## Mn2FeCo (Amm2), +0.5% biaxial strain in the (001) plane
DFT-PBEsol results
average volume per atom: 10.1 Å³ per atom

## SrCu2O3 (Pmmn)
PET-MAD-S 1.6 (machine-learned potential) results
average volume per atom: 13.2 Å³ per atom

## calcite-type ZnCO3
vdW-DF2 results
average volume per atom: 10.2 Å³ per atom
experimental value: volume = 9.39 Å³/atom (diffraction)

## SrZrIrAl (F-43m)
DFT-PBEsol results
average volume per atom: 19.0 Å³ per atom

## LuHI2 (P63/mmc)
r2SCAN+D3(BJ) results
average volume per atom: 25.5 Å³ per atom

## MoPSb (Cmc21), -1.6% biaxial strain in the (100) plane
DFT-PBEsol results
average volume per atom: 17.2 Å³ per atom

## NiTi2Te4 (C2/m)
N12 results
average volume per atom: 21.2 Å³ per atom

## LaAu2SbAs (P4/nmm)
HSE12s results
average volume per atom: 23.5 Å³ per atom

## Ti5NbCu6 (Immm)
DFT-PBEsol results
average volume per atom: 14.0 Å³ per atom

## BaSr3Zr4O12 (P-42m)
DFT-PBEsol results
average volume per atom: 13.9 Å³ per atom

## vacancy-ordered double perovskite Rb2TeCl6 (Fm-3m)
SCAN results
average volume per atom: 29.7 Å³ per atom
experimental value: volume = 29.77 Å³/atom (diffraction)

## MgCd6Se5Te2 (R3m)
DFT-PBEsol results
average volume per atom: 29.7 Å³ per atom

## BaYCu2Si2 (P-3m1)
MS-B86bl results
average volume per atom: 21.7 Å³ per atom

## Cs6OSe2 (P-3m1)
DFT-r2SCAN results
average volume per atom: 38.9 Å³ per atom

## MgAg2SnSe4 (I-42m), +1.5% biaxial strain in the (110) plane
DFT-PBEsol results
average volume per atom: 27.1 Å³ per atom

## RuNb3C2N2 (P3m1)
DFT-HSE06 results
average volume per atom: 10.7 Å³ per atom